DFT results

chalcostibite CuSbS2 (Pnma, no. 62) by r2SCAN+rVV10 → mean atomic volume 21 A^3/atom [measured: volume 20.69 Å³/atom (diffraction)]
La4 Ni3 Sb8 (I-42m, no. 121) by r2SCAN+rVV10 → mean atomic volume 26 A^3/atom
Nb2 S1 (C2/m, no. 12) by DFT (r2SCAN) → mean atomic volume 18 A^3/atom
Al1 Hf2 Nb1 (Cmcm, no. 63) by OFR2 → mean atomic volume 19 A^3/atom
As1 Ni1 Sc2 (P21/m, no. 11) by r2SCAN+rVV10 → mean atomic volume 18 A^3/atom
BaCdF4 (Cmc21) by r2SCAN+rVV10 → mean atomic volume 17 A^3/atom
Ir3 Sn7 (Im-3m, no. 229) by DFT-PBEsol → mean atomic volume 21 A^3/atom [measured: volume 20.45 Å³/atom (diffraction)]
SrAl2O4 (P21) by r2SCAN+rVV10 → mean atomic volume 14 A^3/atom [measured: volume 13.71 Å³/atom (diffraction)]
ordered Mg0.25Cd0.5Zn0.25Se (I-4, no. 82) by r2SCAN+rVV10 → mean atomic volume 26 A^3/atom
α-Li3BO3 by r2SCAN+rVV10 → mean atomic volume 9 A^3/atom [measured: volume 8.74 Å³/atom (diffraction)]
Ag2 La1 Zn3 (P6/mmm, no. 191) by DFT (r2SCAN) → mean atomic volume 19 A^3/atom
F8 Mn3 Tl2 (R-3m, no. 166) by r2SCAN+U → mean atomic volume 18 A^3/atom
Cs2 Se4 Zn1 Zr1 (Fddd, no. 70) by r2SCAN+rVV10 → mean atomic volume 35 A^3/atom
Cu1 Ga1 Mn1 (P63/mmc, no. 194) by r2SCAN+rVV10 → mean atomic volume 14 A^3/atom
Ca2 O4 Ti1 (Pbam, no. 55) by DFT (r2SCAN) → mean atomic volume 12 A^3/atom
InGa3Te4 (P63mc) by r2SCAN+rVV10 → mean atomic volume 32 A^3/atom
CaSO3 (Pnma) by DFT (r2SCAN) → mean atomic volume 14 A^3/atom
B2 O5 Sr1 Zn1 (C2/c, no. 15) by r2SCANh → mean atomic volume 11 A^3/atom
Ca2 Si1 Zn1 (P21/m, no. 11) by DFT (r2SCAN) → mean atomic volume 25 A^3/atom
CsCl-type TiZn by DFT (r2SCAN) → mean atomic volume 15 A^3/atom
Bi1 K1 Mg1 (P4/nmm, no. 129) by DFT (r2SCAN) → mean atomic volume 34 A^3/atom
Ga1 Lu1 O3 (P63cm, no. 185) by DFT (r2SCAN) → mean atomic volume 12 A^3/atom
Ge2 La1 Li4 (P42/mnm, no. 136) by DFT (r2SCAN) → mean atomic volume 19 A^3/atom
Mg2NF (I41/amd) by DFT (r2SCAN) → mean atomic volume 11 A^3/atom [measured: volume 11.00 Å³/atom (diffraction)]
P1 Rb1 Sn1 (P63mc, no. 186) by r2SCAN+rVV10 → mean atomic volume 31 A^3/atom
Au1 Sb2 Sm1 (P4/nmm, no. 129) by DFT (r2SCAN) → mean atomic volume 25 A^3/atom
Ba1 Cu1 Dy1 Te3 (Cmcm, no. 63) by r2SCAN+rVV10 → mean atomic volume 31 A^3/atom
Al1 Bi1 Cd1 Te1 (R3m, no. 160) by DFT-PBEsol → mean atomic volume 33 A^3/atom
O9 Pb2 V3 (Cc, no. 9) by r2SCAN+U → mean atomic volume 14 A^3/atom [measured: O9 Pb2 V3 (P1): volume 13.55 Å³/atom (293 K, diffraction)]
Nb3 Pd1 (Pm-3n, no. 223) by DFT (r2SCAN) → mean atomic volume 17 A^3/atom
hcp Pd (P63/mmc, no. 194) by DFT (r2SCAN) → mean atomic volume 15 A^3/atom [measured: Pd (Fm-3m): volume 14.75 Å³/atom (diffraction)]
Au1 In1 Pr1 (P-62m, no. 189) by DFT (r2SCAN) → mean atomic volume 25 A^3/atom [measured: volume 23.93 Å³/atom (diffraction)]